Calculated properties

Calculations on Ge2SiC [R3m, No. 160] with DFT (LDA) yield a length of lattice vector a of 3.529 angstrom, a c-axis lattice parameter of 17.65 angstrom, a density of 4.850 g/cm³ and a mean distance to the closest neighbouring atom of 2.037 angstrom.
Calculations on wurtzite cadmium sulfide [P63mc, No. 186] (+1% biaxial strain parallel to (10-10)) with vdW-DF-cx yield an atomic volume of 25.5 Å3/atom. Measurements on unstrained CdS (P63mc) find a volume of 25.12 Å³/atom (diffraction).
With DFT (LDA), we obtain for RuFe3C4 [R3, No. 146] (-1.5% biaxial strain parallel to (11-20)) (remark: doubtful: the gap is so narrow that the bands may be inverted) an electron band mass of 1.34 m0.
With DFT (PBE), we obtain for MgMnF4 [Cmmm, No. 65] (uniaxial strain ε = +3% along [010]) a largest atomic spin magnetic moment of 4.482 μ_B, an E(ε) − E(0) of 3.909 meV atom⁻¹ and an axial stress under uniaxial loading (tensile positive) of 3.820 GPa.
Calculations on LiCrGe2O6 [C2/c, No. 15] with PBE+U yield a length of lattice vector a of 10.28 angstrom, a b lattice parameter of 8.719 angstrom, a c-axis lattice parameter of 5.575 angstrom and a β (conventional cell) of 111.2 °.
Calculations on Sn2Ge3Se5 [C2/m, No. 12] (+2% biaxial strain parallel to (001)) with DFT (PBEsol) yield an atomic volume of 23.9 Å3/atom.
Calculations on HfMoN2 [P-3m1, No. 164] with MACE-MPA-0 (machine-learned potential) (remark: without LO-TO splitting) yield a maximum zone-center phonon frequency (no LO-TO splitting) of 471 cm^-1.
With PBE+D3(BJ), we obtain for In8TeSSe6 [R3m, No. 160] an enthalpy of formation of -0.46 eV atom⁻¹.
With DFT (PBE), we obtain for Hf2Ti3O10 [R-3m] an electron band mass of 1.66 m0.
Calculations on magnesium titanate [C2/m, No. 12] (+1% biaxial strain parallel to (001)) with DFT (PBE) yield an electron band mass of 4.89 m0.
With GFN1-xTB (tight binding), we obtain for wurtzite indium arsenide [P63mc, No. 186] (remark: without LO-TO splitting) a maximum zone-center phonon frequency (no LO-TO splitting) of 232 cm^-1. When InAs (P63mc) is measured, the highest zone-centre phonon is 217.2 cm⁻¹ (nanostructure, 78 K, Raman scattering).
With DFT (LDA), we obtain for indium nitride a density of 7.080 g/cm³, a mean distance to the closest neighbouring atom of 2.139 angstrom, a length of lattice vector a of 3.508 angstrom, a c-axis lattice parameter of 5.670 angstrom and an average distance from the In site to its 4 nearest neighbors of 2.141 angstrom. Experimentally, InN (P63mc) has a density of 6.89 g/cm³ (hexagonal) and a = 3.545, c = 5.703 Å (wurtzite, polycrystal, c-axis oriented).
Calculations on ZrHfSiN [R3m, No. 160] with DFT (PBEsol) yield an atomic volume of 15.0 Å3/atom.
With PET-MAD-S 1.6 (machine-learned potential), we obtain for HfZrO4 [Pc] (-0.5% uniaxial strain along [001]) an atomic volume of 11.2 Å3/atom.
With DFT (PBEsol), we obtain for KLaFeTaO6 [P4mm, No. 99] (remark: not the ground state) a calculated bandgap of 0.00 eV.
With DFT (r2SCAN), we obtain for VPt2Si3 [Pmc21, No. 26] (-2.4% biaxial strain parallel to (001)) a longest Si–neighbour distance in the first coordination sphere of 2.870 angstrom and an out-of-plane strain ε⊥ for the (001) orientation of 1.600 %.
With DFT (PBE), we obtain for Ga2B3N3P2 [Cm, No. 8] (pressurized to 15 GPa) an atomic volume of 9.7 Å3/atom.
Calculations on La2ScFeO6 [P4/mmm, No. 123] with DFT (PBE) yield a total magnetic moment per atom of 0.23 Bohr magnetons per atom.
With PBE0@PBE, we obtain for Hf3ZrO8 [Amm2, No. 38] ((100) biaxial strain, ε∥ = +1.6%, ε⊥ = 0) a calculated bandgap of 7.10 eV.
Calculations on Cu2TaNbS6 [Pmc21] (+0.8% uniaxial strain along [010]) with DFT (PBE) (remark: doubtful) yield an electron band mass of 1.06 m0.
With r²SCAN+rVV10, we obtain for GeSn3Zn2O6 [P4mm, No. 99] an atomic volume of 16.3 Å3/atom.
With DFT (PBEsol), we obtain for cubic calcium stannate (pressurized to 2.5 GPa) a length of lattice vector a of 4.006 angstrom, a density of 5.339 g/cm³, a mean distance to the closest neighbouring atom of 2.169 angstrom and an average distance from the Sn site to its 6 nearest neighbors of 2.003 angstrom. Experimentally, CaSnO3 (Pm-3m) at ambient pressure has a = 3.8 Å (diffraction). Experimentally, CaSnO3 (perovskite type, Pnma) at ambient pressure has a density of 5.572 g/cm³ (X-ray cell volume).
Calculations on CsCoV2O7 [P2/c, No. 13] with PBE+U yield an enthalpy of formation of -2.11 eV atom⁻¹.
With LAK, we obtain for silicon carbide [P-6m2, No. 187] (remark: doubtful) a harmonic average of the effective mass of holes over crystal directions of 0.673 m0. Measurements on SiC (phase not stated) find a hole mass of 1 m_e (mean value).